First-principles data

Q: What does HSE06 give for CdZn7O8 in P3m1?
A: The computed VBM–CBM gap is 2.19 eV.

Task: estimate the r²SCAN+D3(BJ)-ATM result for Na3AsS4 in I-43m.
Answer: harmonic average of the effective mass of holes over crystal directions 0.956 mₑ

Q: What does r²SCAN+D3(BJ) give for C10H8As3O6Ta in C2?
A: The crystallographic density D_x is 2.793 g/cm³, the average nearest-neighbor distance ⟨d_NN⟩ is 1.298 Å, the cell parameter a is 10.05 Å, the cell parameter along the b axis is 14.65 Å, the lattice parameter c is 6.529 Å and the cell angle beta (conventional cell) is 128.9 °.

Task: estimate the PBEsol result for HfTaNbWC4 in Cm (-0.5% uniaxial strain along [001]).
Answer: DOS within ~0.2 eV of E_F 0.307 states/eV per atom, energy difference ΔE with respect to the unstrained lattice 0.433 meV/atom and uniaxial stress σ (positive in tension) -2.517 GPa

Q: What does r²SCAN give for the silver copper bismuth selenide AgCu2BiSe4 in I-42m?
A: The bulk modulus B is 59 GPa.

Q: What does revTPSS give for Cs5AuO2Te in P4/mmm (remark: doubtful: it includes the strain energy of another functional's geometry)?
A: The formation energy from the elements is -1.03 eV atom⁻¹.

Q: What does PBEsol give for intermetallic RhNi6Cu in P4/mmm?
A: The magnetization M is 0.52 μ_B/atom.

Q: What does optB88-vdW give for intermetallic Ta3WAl12 in Immm (+3% biaxial strain in the (001) plane)?
A: The DOS within ~0.4 eV of E_F is 0.309 states/eV per atom.

Q: What does HLE17 give for Ca2AlTaO6 in Fm-3m?
A: The 50th-percentile optical transition energy is 8.061 eV.

Q: What does r²SCAN give for pre-perovskite PbTiO3 in I4/m (at 5 GPa)?
A: The mean atomic volume is 13.8 Å3/atom.
In the lab, PbTiO3 (I4/m) at ambient pressure shows a volume of 14.65 Å³/atom (293 K, diffraction).

Task: estimate the HSE06 result for the lanthanum copper nitride La2CuN3 in Immm.
Answer: magnetization M 0.05 μ_B/atom

Q: What does r²SCAN50 give for chalcopyrite AgGaSe2 in I-42d (+1.12% shear strain between [001] and [110])?
A: The computed VBM–CBM gap is 3.88 eV.
Experiment gives unstrained AgGaSe2 (chalcopyrite, I-42d) a band gap of 1.83 eV (300 K).

Q: What does PBEsol give for intermetallic Ta3Ru3Pd2 in Pmmm?
A: The DOS within ~0.2 eV of E_F is 0.729 states/eV per atom.

Task: estimate the MACE-MPA-0+D3(BJ) (machine-learned potential) result for the calcium yttrium oxide CaY2O4 in Fd-3m (on the lattice of CaLa2O4).
Answer: polycrystalline P-wave velocity 5.416 km s⁻¹, isotropic aggregate V_S 3.320 km s⁻¹ and Debye temperature (elastic) 412.4 K

Task: estimate the HISS result for CH3N3O2Se in P-1 (+1.6% biaxial strain in the (010) plane, other dimensions held).
Answer: computed smallest valence-to-conduction band gap at the same k-point 5.875 eV

Task: estimate the PBEsol result for the manganese iron germanide MnFe3Ge4 in R3.
Answer: DOS within ~0.2 eV of E_F 0.799 states/eV per atom, electron spin polarization in an energy window around E_F -60.88 % and max. atomic spin moment m_s 1.951 μ_B

Task: estimate the r²SCAN result for chalcopyrite CdSiAs2 in I-42d.
Answer: formation energy from the elements -0.20 eV atom⁻¹
As measured, it has a formation enthalpy of -74.5 kJ/mol.

Q: What does r²SCAN give for the cobalt tungsten phosphide CoWP2 in P63/mmc?
A: The mean atomic volume is 13.1 Å3/atom.

Q: What does r²SCAN give for the cobalt platinum palladium silicide CoPtPdSi3 in P4mm (at 20 GPa)?
A: The mean atomic volume is 11.9 Å3/atom.

Q: What does HSE06 give for AlB4N3P2 in R3m?
A: The onset energy of strong light absorption (abs. coeff. 10/μm) is 4.983 eV, the optical reflectivity at a wavelength of 589 nm is 19.36 %, the n at 589 nm is 2.571, the imaginary part of the refractive index at 589 nm is 0.000, the n at 193 nm is 3.376 and the imaginary part of the refractive index at 193 nm is 0.865.

Task: estimate the HSE06 result for the strontium gold copper phosphide Sr2AuCuP2 in P-6m2.
Answer: bulk modulus B 68 GPa

Task: estimate the PET-OMAD-S+D3(BJ) (machine-learned potential) result for the lithium titanium iodide Li2TiI6 in P-31m (remark: without LO-TO splitting).
Answer: highest Γ-point phonon frequency 306 cm⁻¹

Q: What does r²SCAN give for the barium iridium oxide Ba2IrO6 in Fm-3m (+1.5% biaxial strain in the (110) plane)?
A: The DOS within ~0.2 eV of E_F is 0.654 states/eV per atom, the energy difference ΔE with respect to the unstrained lattice is 2.100 meV/atom and the ⟨σ_∥⟩ (tension positive) is 1.454 GPa.

Q: What does LDA give for sellaite (MgF2) (+2% biaxial strain in the (110) plane)?
A: The computed VBM–CBM gap is 6.49 eV.
As measured, unstrained MgF2 (P42/mnm) has a band gap of 12.2 eV.

Task: estimate the r²SCAN result for the vanadium oxide VO2 in Fm-3m.
Answer: mean atomic volume 8.8 Å3/atom
When VO2 (P21/c) is measured, the volume is 9.84 Å³/atom (diffraction).

Q: What does PBEsol give for intermetallic Cr3Au in Pm-3n?
A: The DOS within ~0.2 eV of E_F is 1.134 states/eV per atom.

Task: estimate the vdW-DF2 result for AgC6F5 in Cmcm (remark: doubtful: it includes the strain energy of another functional's geometry).
Answer: formation energy from the elements -0.62 eV atom⁻¹

Q: What does GFN1-xTB (tight binding) give for InB6N4As3 in Imm2 (-2.4% biaxial strain in the (010) plane)?
A: The DOS within ~0.4 eV of E_F is 0.068 states/eV per atom.

Task: estimate the HSE06 result for Li4OBr2 in I4/mmm (+1% biaxial strain in the (110) plane).
Answer: computed VBM–CBM gap 5.97 eV

Q: What does optB88-vdW give for BaCa3Rh6Cu2 in R3m?
A: The DOS within ~0.4 eV of E_F is 0.949 states/eV per atom.

Task: estimate the r²SCAN result for HoLa2O4Cl in P4/mmm.
Answer: mean atomic volume 18.2 Å3/atom

Q: What does LDA give for intermetallic BaIrGa2 in Cmcm (remark: doubtful: it includes the strain energy of another functional's geometry)?
A: The formation energy from the elements is -0.52 eV atom⁻¹.